SrHfF6 (R-3m)
functional: r²SCAN
ε_s: 25.4

Sr2PdPtH8 (C2/m)
functional: r2SCAN+D3(BJ)
ε_s: 11.0

trigonal RhLiS₂ (P3̄m1, No. 164)
functional: r2SCAN+D3(BJ)-ATM
remark: doubtful
ε_s: 16.4

SnGeS4 (I-4)
functional: r²SCAN
ε_s: 8.3

tetragonal TlCs₄Cl₅ (I4, No. 79)
functional: r²SCAN
ε_s: 8.1

trigonal Pb₂Pt₃Ti₃Si (P3m1, No. 156)
functional: GGA-PBEsol
remark: doubtful
ε_s: 27.5

rhombohedral ZnCdMgS₃ (R3m, No. 160), +2% uniaxial strain along [11-20], other dimensions held
functional: r²SCAN
ε_s: 8.3

SrPdBi2O6 (R3)
functional: r²SCAN
ε_s: 50.0

cubic Ca₃PBr₃ (Pm3̄m, No. 221), -1.5% uniaxial strain along [001]
functional: LDA
remark: doubtful
ε_s: 11.4

InAl4P3As2 (R3m), at 4.5 GPa
functional: GGA-PBEsol
ε_s: 11.1

monoclinic AlSrSiO₄F (C2/c, No. 15)
functional: r²SCAN
ε_s: 8.8

rock-salt strontia (Fm3̄m, No. 225)
functional: r²SCAN
ε_s: 17.0
lab value: static permittivity = 13.3 (273 K, dielectric measurement at 2 MHz)

Be2PN3 (Cmc21), at 10 GPa
functional: GGA-PBEsol
ε_s: 8.5

wolframite-type gallium orthotantalate, -0.5% uniaxial strain along [100]
functional: r²SCAN
ε_s: 21.3

beta-YDS
functional: GGA-PBEsol
ε_s: 9.2

cubic copper(I) tetracyanoborate (P4̄3m, No. 215)
functional: GGA-PBEsol
ε_s: 3.4

tetragonal CuLiNaPS₄ (I4̄, No. 82)
functional: LDA
ε_s: 8.8

rhombohedral OsThH₆ (R3̄m, No. 166)
functional: r²SCAN
ε_s: 47.3

monoclinic barium orthothiosilicate (P2₁/m, No. 11)
functional: GGA-PBEsol
ε_s: 12.8

RbNa2P (Fm-3m)
functional: GGA-PBEsol
remark: doubtful: two programs disagree under PBEsol
ε_s: 21.9

monoclinic InKGe₂O₆ (C2/c, No. 15)
functional: GGA-PBEsol
ε_s: 8.7

tetragonal ZnBAlS₄ (I4̄, No. 82)
functional: GGA-PBEsol
ε_s: 8.3

triclinic SnCsS₃ (P1̄, No. 2)
functional: GGA-PBEsol
ε_s: 9.6

LiZn2AlO4 (I-42m)
functional: r²SCAN
ε_s: 7.1

rhombohedral BiScSr₂O₆ (R3̄, No. 148)
functional: r²SCAN
ε_s: 33.5

tetragonal yttrium orthoniobate (I4₁/a, No. 88), +0.75% uniaxial strain along [001]
functional: GGA-PBEsol
ε_s: 20.6

rhombohedral BiTaLi₂O₆ (R3, No. 146), +0.5% biaxial strain in the (0001) plane
functional: r²SCAN
ε_s: 29.4

monoclinic ZrCaP₂O₈ (C2/m, No. 12), on the lattice of SrZrP2O8
functional: r²SCAN
ε_s: 18.9

2H-ScCuO2 (P63/mmc), +1% uniaxial strain along [0001]
functional: GGA-PBEsol
ε_s: 13.7

tetragonal ordered MgS₀.₂₅Se₀.₇₅ (I4̄2m, No. 121)
functional: GGA-PBEsol
ε_s: 7.1

ZnGeO3 (P-1), on the lattice of ZnTiO3
functional: r2SCAN+D3(BJ)
ε_s: 13.0

cubic HgRbKTe (F4̄3m, No. 216)
functional: GGA-PBEsol
ε_s: 14.5